Calculated properties

formula; space group; case; theory; remark; result; expt.
Hf3TaFe8; P3m1; -; GGA-PBE; -; "lattice parameter a 4.905 angstrom; c 7.992 angstrom"; -
trigonal In2AlSb3; P3m1, trigonal; -1% uniaxial strain along [11-20]; DFT-LDA; -; "lattice parameter a 4.470 angstrom; c 10.93 angstrom; theoretical density 5.497 g/cc; average nearest-neighbour interatomic distance 2.701 angstrom; minimum distance from In to its nearest neighbors 2.751 angstrom; first-shell In bond distance (max.) 2.784 angstrom"; -
orthorhombic TaNbRu2Co2; Imm2, orthorhombic; -1% uniaxial strain along [010]; r²SCAN; -; "lattice parameter a 4.821 angstrom; b 4.957 angstrom; c 6.960 angstrom; theoretical density 11.86 g/cc; average nearest-neighbour interatomic distance 2.564 angstrom; minimum distance from Ta to its nearest neighbors 2.835 angstrom"; -
C3Si; P3m1; -; GGA-PBEsol; -; "lattice parameter a 2.808 angstrom; c 4.718 angstrom; theoretical density 3.305 g/cc; average nearest-neighbour interatomic distance 1.644 angstrom; minimum distance from Si to its nearest neighbors 1.785 angstrom; first-shell Si bond distance (max.) 1.903 angstrom"; -
trigonal In3Al3P2Sb4; P3m1, trigonal; at 1 GPa; r²SCAN; -; "lattice parameter a 4.328 angstrom; c 21.14 angstrom; theoretical density 4.720 g/cc; average nearest-neighbour interatomic distance 2.560 angstrom; minimum distance from Sb to its nearest neighbors 2.652 angstrom; first-shell Sb bond distance (max.) 2.819 angstrom"; -
rhombohedral Sn5C4Ge; R3m, rhombohedral; at 5 GPa; GGA-PBEsol; -; "lattice parameter a 3.571 angstrom; c 46.55 angstrom; theoretical density 6.923 g/cc; average nearest-neighbour interatomic distance 2.202 angstrom; mean first-shell distance at the Sn site 2.172 angstrom"; -
trigonal HfVSiO6; P3m1, trigonal; at 10 GPa; DFT-LDA; -; "lattice parameter a 3.388 angstrom; c 7.795 angstrom; theoretical density 7.574 g/cc; average nearest-neighbour interatomic distance 1.908 angstrom; average distance from the Si site to its 8 nearest neighbors 1.954 angstrom"; -
A15 Nb3Ir; -; -; GGA-PBEsol; -; "lattice parameter a 5.107 angstrom; theoretical density 11.74 g/cc; average nearest-neighbour interatomic distance 2.629 angstrom"; a = 5.14 Å (A15), density = 11.52 g/cm³
Mg2PtPd; Fm-3m; +0.5% uniaxial strain along [111]; r²SCAN; -; "lattice parameter a 6.290 angstrom; theoretical density 9.346 g/cc; average nearest-neighbour interatomic distance 2.720 angstrom; minimum distance from Pt to its nearest neighbors 2.720 angstrom; first-shell Pt bond distance (max.) 2.734 angstrom; mean strain normal to the load axis -0.120 %"; -
tetragonal CZGeSe (Cu2ZnGeSe4); I-4, tetragonal; -; GGA-PBEsol; -; "lattice parameter a 5.572 angstrom; c 11.08 angstrom; theoretical density 5.611 g/cc; average nearest-neighbour interatomic distance 2.392 angstrom; minimum distance from Se to its nearest neighbors 2.376 angstrom; first-shell Se bond distance (max.) 2.438 angstrom"; "a = 5.61 Å (X-ray diffraction); Cu2ZnGeSe4 (stannite, I-42m): density = 5.52 g/cm³ (X-ray)"
YVS6; -; sheet; GGA-PBEsol; "not the ground state; doubtful"; "lattice parameter a 3.362 angstrom; b 5.013 angstrom; average nearest-neighbour interatomic distance 2.276 angstrom; vertical distance between the top and bottom atoms 6.334 angstrom; minimum distance from V to its nearest neighbors 2.391 angstrom; first-shell V bond distance (max.) 2.624 angstrom"; -
AlInO3; R3c; -; GGA-PBEsol; -; "lattice parameter a 5.150 angstrom; c 13.34 angstrom; theoretical density 6.172 g/cc; average nearest-neighbour interatomic distance 1.935 angstrom"; -
monoclinic Sn3Ge4Si3; Cm, monoclinic; +0.8% biaxial strain in the (100) plane; GGA-PBE; -; "lattice parameter a 13.88 angstrom; b 4.239 angstrom; c 10.38 angstrom; theoretical density 4.581 g/cc; average nearest-neighbour interatomic distance 2.532 angstrom; minimum distance from Sn to its nearest neighbors 2.597 angstrom"; -
monoclinic GeSi4C; Cm, monoclinic; -; GGA-PBEsol; -; "lattice parameter a 12.05 angstrom; b 3.562 angstrom; c 5.136 angstrom; theoretical density 3.275 g/cc; average nearest-neighbour interatomic distance 2.082 angstrom; conventional-cell β 115.0 °"; -
triclinic NaHZnP2O7; P-1, triclinic; -; GGA-PBE; -; "lattice parameter a 6.589 angstrom; b 6.605 angstrom; c 6.845 angstrom; theoretical density 3.220 g/cc; average nearest-neighbour interatomic distance 1.561 angstrom"; -
monoclinic Rb4Fe2O5; C2/c, monoclinic; -; PBE+U; -; "lattice parameter a 7.245 angstrom; b 17.85 angstrom; c 7.355 angstrom; conventional-cell β 104.0 °"; a = 7.114, b = 17.5, c = 7.253 Å (single crystal, single-crystal X-ray diffraction, on the paper's own axes)
orthorhombic copper dichloride (CuCl2); Pnnm, orthorhombic; -2% biaxial strain in the (010) plane; rev-vdW-DF2; -; "lattice parameter a 3.747 angstrom; b 11.01 angstrom; c 3.217 angstrom; theoretical density 3.363 g/cc; average nearest-neighbour interatomic distance 2.257 angstrom; minimum distance from Cu to its nearest neighbors 2.257 angstrom"; unstrained CuCl2 (phase not stated): density = 3.4 g/cm³ (monoclinic)
trigonal GaAlN2; P3m1, trigonal; -0.5% uniaxial strain along [1-100]; GGA-PBEsol; -; "lattice parameter a 3.136 angstrom; c 5.100 angstrom; theoretical density 4.753 g/cc; average nearest-neighbour interatomic distance 1.907 angstrom; minimum distance from Ga to its nearest neighbors 1.930 angstrom; first-shell Ga bond distance (max.) 1.959 angstrom"; -
hexagonal niobium diboride; -; +1.5% uniaxial strain along [1-100]; r²SCAN; -; "lattice parameter a 3.136 angstrom; c 3.303 angstrom; theoretical density 6.815 g/cc; average nearest-neighbour interatomic distance 2.010 angstrom; minimum distance from B to its nearest neighbors 1.795 angstrom; first-shell B bond distance (max.) 1.821 angstrom"; "unstrained NbB2 (hexagonal, P6/mmm): density = 6.97 g/cm³; unstrained NbB2 (ε, hexagonal, P6/mmm): a = 3.089, c = 3.303 Å"
hexagonal Nb2VN3; P-6m2, hexagonal; +2.4% biaxial strain in the (0001) plane; r²SCAN; -; "lattice parameter a 2.962 angstrom; c 16.67 angstrom; theoretical density 7.310 g/cc; average nearest-neighbour interatomic distance 2.195 angstrom; minimum distance from Nb to its nearest neighbors 2.223 angstrom; first-shell Nb bond distance (max.) 2.239 angstrom"; -
tetragonal HfTiZr2O8; I-42m, tetragonal; -; GGA-PBE; -; "lattice parameter a 5.062 angstrom; c 10.51 angstrom; theoretical density 6.618 g/cc; average nearest-neighbour interatomic distance 1.990 angstrom; minimum distance from O to its nearest neighbors 1.863 angstrom; first-shell O bond distance (max.) 2.213 angstrom"; -
monoclinic In2NSb; Cm, monoclinic; -2.4% uniaxial strain along [100]; GGA-PBEsol; -; "lattice parameter a 12.88 angstrom; b 3.944 angstrom; c 7.328 angstrom; theoretical density 6.612 g/cc; average nearest-neighbour interatomic distance 2.323 angstrom; minimum distance from N to its nearest neighbors 2.149 angstrom"; -
monoclinic Ni4Si3Ge; Pm, monoclinic; -3.6% biaxial strain in the (010) plane; GGA-PBEsol; -; "lattice parameter a 4.994 angstrom; b 3.518 angstrom; c 5.383 angstrom; theoretical density 6.875 g/cc; average nearest-neighbour interatomic distance 2.268 angstrom; minimum distance from Ge to its nearest neighbors 2.311 angstrom"; -
hexagonal CaMg14Nb; P-6m2, hexagonal; -; GGA-PBEsol; -; "lattice parameter a 6.419 angstrom; c 10.17 angstrom; theoretical density 2.165 g/cc; average nearest-neighbour interatomic distance 3.060 angstrom"; -